zinc blende ZnTe (at a pressure of 1 GPa) was studied in LAK, where its electron band mass equals 0.12 m_0. As measured, ZnTe (cubic, F-43m) at ambient pressure has an electron mass of 0.122 m_e.
3C-SiC (biaxial ε∥ = +2%, (110) plane) was studied in DFT (PBE), where its electron band mass equals 0.30 m_0. As measured, unstrained SiC (zincblende, F-43m) has an electron mass of 0.31 m_e.
zinc blende AlAs [F-43m, No. 216] (-1.2% [110] uniaxial strain) was studied in DFT-LDA (remark: doubtful), where its electron band mass equals 0.32 m_0. In the lab, unstrained AlAs (F-43m) shows an electron mass of 0.71 m_e (low temperature).
ordered Ga0.5Al0.5N [P3m1, No. 156] (biaxial ε∥ = -1%, (11-20) plane) was studied in PBE+D3, where its electron band mass equals 0.24 m_0.
B3 ZnO was studied in PBE+SOC, where its electron band mass equals 0.14 m_0. As measured, ZnO (P63mc) has an electron mass of 0.3 m_e.
cubic ZnS (biaxial ε∥ = +1.6%, (001) plane) was studied in DFT (r2SCAN), where its electron band mass equals 0.19 m_0. Measurements on unstrained ZnS (cubic, F-43m) find an electron mass of 0.34 m_e.
AlBPSb [P3m1, No. 156] (at a pressure of 9 GPa) was studied in PBEsol+D3(BJ), where its electron band mass equals 0.35 m_0.
Within DFT (PBEsol), γ-CuI [F-43m] is found to have an electron band mass of 0.14 m_0. In the lab, CuI (F-43m) shows an electron mass of 0.3 m_e (quoted handbook value).
Within DFT (PBEsol), BeWO4 [F-43m] is found to have an electron band mass of 2.90 m_0.
Within RPBE, cubic CaF2 is found to have an electron band mass of 0.56 m_0.
CaAl2Se4 [I-4, No. 82] was studied in DFT (PBEsol), where its electron band mass equals 0.24 m_0.
ordered Ga0.5Al0.5P [P-4m2, No. 115] (biaxial ε∥ = -1%, (001) plane) was studied in LDA+SOC, where its electron band mass equals 0.42 m_0.
Na2Te [Fm-3m] was studied in DFT (PBEsol), where its electron band mass equals 0.21 m_0.
Ca2AsCl [R-3m] was studied in PBEsol+D3, where its electron band mass equals 0.42 m_0.
Within DFT (PBEsol), SiGe [P-6m2] (remark: doubtful: the gap is so narrow that the bands may be inverted) is found to have an electron band mass of 0.39 m_0.
antifluorite Li2O was studied in DFT-LDA, where its electron band mass equals 0.50 m_0.
Within DFT (r2SCAN), TiSiC2 [P3m1] (remark: doubtful) is found to have an electron band mass of 0.30 m_0.
zinc blende CdTe (biaxial ε∥ = +2.4%, (001) plane) was studied in DFT (PBE), where its electron band mass equals 0.05 m_0. Experiment gives unstrained CdTe (zincblende, F-43m) an electron mass of 0.11 m_e (300 K).
Within DFT (PBEsol), CsSnAs [P6_3mc, No. 186] is found to have an electron band mass of 0.37 m_0.
Within DFT-LDA, wurtzite BeTe (remark: doubtful) is found to have an electron band mass of 0.36 m_0.
MgZnSSe [Pmm2, No. 25] (biaxial ε∥ = +2.4%, (010) plane) was studied in GLLB-SC, where its electron band mass equals 0.22 m_0.
HfNiGe [F-43m] (-2.4% biaxial strain in the (001) plane) was studied in LDA (VWN), where its electron band mass equals 0.65 m_0.
Within DFT (PBEsol), In2GaN3 [I4/mmm, No. 139] (remark: doubtful: the gap is so narrow that the bands may be inverted) is found to have an electron band mass of 0.09 m_0.
Within DFT (PBE), CdCS3 [R-3c, No. 167] is found to have an electron band mass of 0.51 m_0.